Simulation summary

TiMoSe4 [P-6m2], S substituting for Se (next to 3 Mo), 1 in 16 by rev-vdW-DF2 → density of electronic states g(E) within roughly 0.4 eV on either side of the Fermi level 0.274 states/eV per atom
NaGaO2, 2D sheet by HSEsol (remark: doubtful) → electron affinity 0.96 eV
InAlSb2 [P-4m2, #115], +1% biaxial strain in the (001) plane by GGA-PBEsol → a 4.526 Å, unit-cell parameter c 6.263 Å
Al2TaNbO8 [Cm, #8], cadmium dopant on an aluminum site (site 1 of 2), 1 out of 6 by AM05 → total magnetization of the cell 1 μ_B, maximum atom-resolved spin moment 0.266 μ_B
Sn2NBr, 2D sheet by HSEsol → electron affinity 4.75 eV
HgTe [F-43m] by GGA-PBEsol (remark: doubtful) → Hill shear modulus 11.49 GPa, aggregate Young's modulus Y (VRH) 31.59 GPa, single-crystal elastic constant C11 50.25 GPa, single-crystal elastic constant C12 37.99 GPa, single-crystal elastic constant C44 17.47 GPa, Poisson's ratio νH in the Hill approximation 0.375 [experiment: shear modulus 14.7 GPa, Young's modulus 39.4 GPa (290 K, Hill average from single-crystal stiffnesses), C11 54.8 GPa (zincblende, 290 K), C12 36.6 GPa (cubic), C44 21.2 GPa (cubic), Poisson's ratio 0.35 (290 K, Hill average from single-crystal stiffnesses)]
LuAlGa2O6 [Cm, #8] by GGA-PBEsol → average distance d_avg from Ga to the 4 nearest atoms 1.869 Å, average distance d_avg from Lu to the 4 nearest atoms 2.184 Å
boehmite (HAlO2) [Cmc2_1, #36], 2D sheet, layer number N = 1 by PBE+D3 → energy of cleavage 1.15 J/m^2
rock-salt CsI, (001) surface, 7.6 Å thick layer by GGA-PBE → electron affinity 1.54 eV [experiment: CsI (Pm-3m): electron affinity 0.1 eV]
MnNi2Ge2 [Cmcm, #63], (001) surface, 4.8 Å thick layer by DFT-LDA (remark: doubtful) → average nearest-neighbour interatomic distance 2.307 Å, film thickness t from the outermost nuclear positions 2.680 Å, minimum interatomic distance 2.255 Å
Al2O3 [R3m], (11-20) surface, 7.5 Å film by GGA-PBEsol → IP 6.71 eV
HfTiO4 [I-4m2, #119], neutral oxygen vacancy (next to 1 Hf and 2 Ti), 30 atoms per supercell by GGA-PBEsol → average outward displacement of the defect's nearest neighbors 0.174 Å, largest displacement magnitude among host-lattice atoms 0.198 Å
Al5GaNP2As3 [Cm], Sb substituting for P (site 2 of 2), 1 in 6 by r²SCAN0+D4 → calculated maximum gap around the Fermi energy 1.342 eV, calculated HOMO-LUMO energy gap ΔEHL 1.342 eV
SnSiGe2 [I-42d, #122], (110) surface, 8.4 Å film with H-terminated surfaces by RPBE → electron affinity 3.30 eV
WMoS3Se [Pm] by PBE+D3(BJ) → a 5.507 Å, length of lattice vector b 3.183 Å, unit-cell parameter c 12.32 Å
rock-salt AlAs, (001) surface, 5.2 Å thick layer by r²SCAN+D4 → surface energy σ 0.51 J/m^2
Ni3Bi4 [C2/m, #12], (001) surface, 5.5 Å thick layer by DFT-LDA → vacuum work function 4.13 eV
Cu2O [Pn-3m, #224], nickel dopant on a copper site, 1 out of 16 by AM05 → calculated HOMO-LUMO energy gap ΔEHL 0.000 eV
WPCl, neutral phosphorus-on-chlorine antisite defect in a sheet, 36 atoms per supercell by DFT-LDA → maximum atom-resolved spin moment 0.000 μ_B
SiO2 [P1], N substituting for O (site 3 of 8), 1 in 16 by GGA-PBE → total magnetization of the cell 1 μ_B, maximum atom-resolved spin moment 0.509 μ_B
Zn2Cd2Se3Te [P3m1, #156], neutral cadmium vacancy (next to 4 Se), vs. pure elements, 32 atoms/cell by GGA-PBEsol → formation energy E_f 2.86 eV
Cu5Zn2 [R-3m, #166] by GGA-PBE → density of electronic states g(E) within roughly 0.2 eV on either side of the Fermi level 0.289 states/eV per atom
Ga2Al2Se3S [P3m1, #156], chlorine dopant on a sulfur site (site 1 of 2), Cl doping level: 12.5% by HSE (remark: doubtful) → total magnetization of the cell 0.500 μ_B, maximum atom-resolved spin moment 0.024 μ_B
La2PtAuAl6 [Cm, #8] by MACE-MPA-0 (machine-learned potential) → heat of formation -0.77 eV per atom